DFT results

crystal  space group  theory  birefringence  refractive index  experiment
ScAl9N10  P3m1  r2SCAN, of the electrons alone, at long wavelengths  0.022  2.131  ScAl9N10 (alloy, P63mc): refractive index 2.16 (film, 136 nm, at 1600 nm, in the basal plane, spectroscopic ellipsometry)
InPb₂TlSe₄  Cmmm  r2SCAN, of the electrons alone, at long wavelengths  0.233  3.749  -
Ba₂HfTa₂O₁₂B₂  R3̄  r2SCANh, of the electrons alone, at long wavelengths  0.186  1.842  -
Hf₂O₁₃S₃  R3̄c  r2SCAN, of the electrons alone, at long wavelengths  0.025  1.703  -
ZnGeAsP  Cc  r2SCANh, of the electrons alone, at long wavelengths  0.052  3.281  -
Ge7Si  P-43m  r2SCANh, of the electrons alone, at long wavelengths  0.000  3.795  -
AgAlSi2As4  I-4  r2SCANh, of the electrons alone, at long wavelengths  0.063  3.319  -
Ta₂SrO₆  P3̄1m  r2SCAN, of the electrons alone, at long wavelengths  0.299  1.941  -
BaNbO2N  P31  r2SCANh, of the electrons alone, at long wavelengths  0.013  2.403  -
Rb₂Ge₄O₉  P6₃/m  r2SCAN0, of the electrons alone, at long wavelengths  0.031  1.679  -
V₂TaO₆  P1  HSE06, on the structure from r2SCAN+U, of the electrons alone, at long wavelengths  0.165  2.255  -
AlBO3  Cc  r2SCAN, of the electrons alone, at long wavelengths  0.022  1.625  -
LaCa₃Sb₃  P2₁3  HSEsol, of the electrons alone, at long wavelengths  0.000  3.437  -
Nb₂Cs₃SbO₆F₆  P2/c  r2SCAN, of the electrons alone, at long wavelengths  0.304  1.838  -
wurtzite LaN  -  r2SCAN, of the electrons alone, at long wavelengths  0.031  2.559  -
TaBeYO₅  C2/c  r2SCANh, of the electrons alone, at long wavelengths  0.083  1.998  -
orthorhombic BaSiO₃  -  r2SCAN0, of the electrons alone, at long wavelengths  0.004  1.638  refractive index 1.67
ZnSrO₂  Cmcm  r2SCAN, of the electrons alone, at long wavelengths  0.065  1.967  -
TiAl₂O₅  C2/c  r2SCAN, of the electrons alone, at long wavelengths  0.138  2.074  TiAl2O5 (Cmcm): refractive index 2.06 (at 589 nm, greatest principal value)
ZnCdTe₂  I4̄2d  HSE06+D3, of the electrons alone, at long wavelengths  0.020  2.682  -
Be₂PN₃  Cmc2₁  r2SCAN, of the electrons alone, at long wavelengths  0.050  2.084  -
Sc₄SrSi₅O₁₇  P2₁/m  r2SCAN0, of the electrons alone, at long wavelengths  0.026  1.724  -
scheelite-type WPbO₄  -  r2SCAN, of the electrons alone, at long wavelengths  0.062  2.138  size of the birefringence 0.08 (stolzite, at 589 nm), refractive index 2.269 (stolzite, at 589 nm)
Ti₂ScRbO₆  R3̄  PBE0, of the electrons alone, at long wavelengths  0.432  1.806  -